Calculated properties

When hexagonal FeGe (P6/mmm) (+3% biaxial strain in the (10-10) plane) is calculated with DFT-PBEsol (remark: without LO-TO splitting), the top optical phonon is 326 cm⁻¹. Experiment gives unstrained FeGe (cubic B20, P213) a highest zone-centre phonon of 290 cm⁻¹ (single crystal, far-infrared reflectivity).

We ran DFT (r2SCAN) on CoIr$_3$Sb$_4$Te$_4$ (R3) ((0001) biaxial strain, ε$_∥$ = +2.4%, ε$_⊥$ = 0) (remark: without LO-TO splitting) and found that its top optical phonon is 215 cm⁻¹.

When 2H-NbS$_2$ (uniaxially strained by +2% along [11$\bar{2}$0]) is calculated with DFT (LDA) (remark: without LO-TO splitting), the top optical phonon is 410 cm⁻¹. Experiment gives unstrained NbS2 (3-layer polytype, R3m) a highest zone-centre phonon of 450 cm⁻¹ (Raman spectroscopy).

We ran DFT-PBEsol on CuAu-ordered CuInS$_2$ (biaxial ε$_∥$ = +3%, (110) plane) (remark: without LO-TO splitting) and found that its top optical phonon is 297 cm⁻¹. In experiments on unstrained CuInS2 (I-42d), the highest zone-centre phonon is 328 cm⁻¹ (infrared spectroscopy).

We ran MACE-MPA-0 (machine-learned potential) on the Mo-Ni compound Mo$_3$Ni (Cmmm) (remark: without LO-TO splitting) and found that its top optical phonon is 198 cm⁻¹.

When Hg$_2$Zn$_3$S$_2$Se$_3$ (R3m) is calculated with DFT-PBEsol (remark: without LO-TO splitting), the top optical phonon is 311 cm⁻¹.

We ran B3LYP on Cd$_3$Se$_2$Te (Imm2) (remark: without LO-TO splitting) and found that its top optical phonon is 172 cm⁻¹.

When Mg4Pt3AuGa2 (C2) (+2% biaxial strain in the (001) plane) is calculated with PET-OMAD-S (machine-learned potential) (remark: without LO-TO splitting), the top optical phonon is 282 cm⁻¹.

When Sc$_2$TiN (scandium titanium nitride) (Immm) (at the lattice parameters of Sc$_2$ZrN) is calculated with hybrid DFT (HSE06) (remark: without LO-TO splitting), the top optical phonon is 522 cm⁻¹.

When MgZnK$_2$F$_6$ (magnesium zinc potassium fluoride) (Fm$\bar{3}$m) is calculated with PET-MAD-S 1.6 (machine-learned potential) (remark: without LO-TO splitting), the top optical phonon is 536 cm⁻¹.

When Ge$_2$SSe (I4$_1$/amd) (under 2 GPa pressure) is calculated with DFT (r2SCAN) (remark: without LO-TO splitting), the top optical phonon is 197 cm⁻¹.

We ran hybrid DFT (HSE06) on NaFeO$_6$I (P312) (remark: without LO-TO splitting) and found that its top optical phonon is 744 cm⁻¹.

When LaAlO$_3$ (lanthanum aluminum oxide) (R$\bar{3}$) is calculated with DFT-PBEsol (remark: without LO-TO splitting), the top optical phonon is 654 cm⁻¹.

We ran DFT-PBEsol on B$_2$PSb (R3m) (uniaxial strain ∥ [11$\bar{2}$0]: +2%, transverse dimensions constant) (remark: doubtful: differences from other cells or methods may come from unequal k-meshes, smearings or other settings; without LO-TO splitting) and found that its top optical phonon is 767 cm⁻¹.

We ran DFT-PBEsol on In$_5$N$_2$As$_3$ (R3m) (under 3 GPa pressure) (remark: without LO-TO splitting) and found that its top optical phonon is 521 cm⁻¹.

When Lu2N (R-3m) is calculated with HSEsol (remark: without LO-TO splitting), the top optical phonon is 428 cm⁻¹.

We ran DFT-PBEsol on the Cu-In compound Cu$_7$In (Fm$\bar{3}$m) (remark: without LO-TO splitting) and found that its top optical phonon is 264 cm⁻¹.

When L21 NbRu$_2$Al is calculated with rev-vdW-DF2 (remark: without LO-TO splitting), the top optical phonon is 300 cm⁻¹.

We ran optB88-vdW on Pb$_2$TaO$_4$ (lead tantalum oxide) (I4/mmm) (under 2 GPa pressure) (remark: without LO-TO splitting) and found that its top optical phonon is 583 cm⁻¹.

When Ca$_2$LaTaO$_6$ (calcium lanthanum tantalum oxide) (R$\bar{3}$) is calculated with DFT (r2SCAN) (remark: without LO-TO splitting), the top optical phonon is 764 cm⁻¹.

We ran DFT (r2SCAN) on SrMg$_2$Ti$_2$O$_7$ (strontium magnesium titanium oxide) (Imm2) (under 8 GPa pressure) (remark: without LO-TO splitting) and found that its top optical phonon is 828 cm⁻¹.

When GaAl$_3$P$_3$N (Pmm2) is calculated with GFN1-xTB (tight binding) (remark: without LO-TO splitting), the top optical phonon is 430 cm⁻¹.

When ReIn (P6/mmm) (on the lattice of MnIn) is calculated with SevenNet-0 (machine-learned potential) (remark: without LO-TO splitting), the top optical phonon is 190 cm⁻¹.

We ran DFT (r2SCAN) on ScSnTe (scandium tin telluride) (P4/nmm) (biaxial ε$_∥$ = -1%, (001) plane) (remark: without LO-TO splitting) and found that its top optical phonon is 188 cm⁻¹.

We ran DFT-PBEsol on In$_4$AlGaP$_4$Sb$_2$ (P1) (remark: without LO-TO splitting) and found that its top optical phonon is 408 cm⁻¹.

We ran rVV10 on I (P2/c) (biaxial ε$_∥$ = -2%, (001) plane) (remark: without LO-TO splitting) and found that its top optical phonon is 140 cm⁻¹. In experiments on unstrained I (Cmce), the highest zone-centre phonon is 189.7 cm⁻¹ (Raman spectroscopy).

We ran DFT (r2SCAN) on half-Heusler HfPtGe (remark: without LO-TO splitting) and found that its top optical phonon is 181 cm⁻¹.

When PbO (lead oxide) (Pnma) (under 2 GPa pressure) is calculated with DFT (LDA) (remark: without LO-TO splitting), the top optical phonon is 507 cm⁻¹.

When WMoO6 (R3m) (at 2 GPa) is calculated with DFT-PBEsol (remark: without LO-TO splitting), the top optical phonon is 1055 cm⁻¹.

When Bi2O2Te (I4/mmm) (-0.8% biaxial strain in the (001) plane) is calculated with DFT (r2SCAN) (remark: without LO-TO splitting), the top optical phonon is 404 cm⁻¹.

When BeCdGe$_2$P$_4$ (I$\bar{4}$) is calculated with PET-OMAD-S (machine-learned potential) (remark: without LO-TO splitting), the top optical phonon is 540 cm⁻¹.

When Heusler YCu2In (Fm-3m) is calculated with PET-OMat-S (machine-learned potential) (remark: without LO-TO splitting), the top optical phonon is 183 cm⁻¹.